1. B$_{2}$CGdNi$_{2}$ [I4/mmm]: DFT-r2SCAN net magnetic moment μ 1.22 μB/atom; vs measured: saturation moment per atom = 1.2 μB (single crystal, in a saturating field, 1.5 K, extraction magnetometry)
2. N$_{6}$ReTaTh$_{2}$ [P2$_{1}$/c]: DFT-r2SCAN net magnetic moment μ 0.00 μB/atom
3. Ba$_{2}$InS$_{5}$Y [Cmc2$_{1}$]: r2SCAN+rVV10 net magnetic moment μ 0.00 μB/atom
4. H$_{8}$IN$_{4}$P [P4/nbm]: r2SCAN+D4 net magnetic moment μ 0.00 μB/atom
5. KNi$_{2}$P$_{2}$ [I4/mmm]: r2SCAN+rVV10 net magnetic moment μ 0.00 μB/atom
6. trirutile NiO$_{6}$Sb$_{2}$: DFT-r2SCAN net magnetic moment μ 0.00 μB/atom
7. B$_{2}$FeMn [Pmc2$_{1}$]: DFT-r2SCAN net magnetic moment μ 1.09 μB/atom; vs measured: B2FeMn (alloy, Pnma): saturation moment per atom = 0.6816 μB (magnetometry)
8. Rh3Zn [Pm-3n]: DFT-r2SCAN net magnetic moment μ 0.52 μB/atom
9. SrCoO3 [P4/mmm]: r2SCAN+U net magnetic moment μ 0.57 μB/atom; vs measured: SrCoO3 (cubic perovskite, Pm-3m): saturation moment per atom = 0.5 μB
10. Ac$_{3}$FeSb$_{6}$ [C222]: DFT-r2SCAN net magnetic moment μ 0.00 μB/atom
11. CaNi$_{2}$Si$_{4}$Y$_{2}$ [I4$_{1}$/amd]: DFT-r2SCAN net magnetic moment μ 0.00 μB/atom
12. Fe2OCl4 [Cmc21]: r2SCAN+U+rVV10 net magnetic moment μ 0.00 μB/atom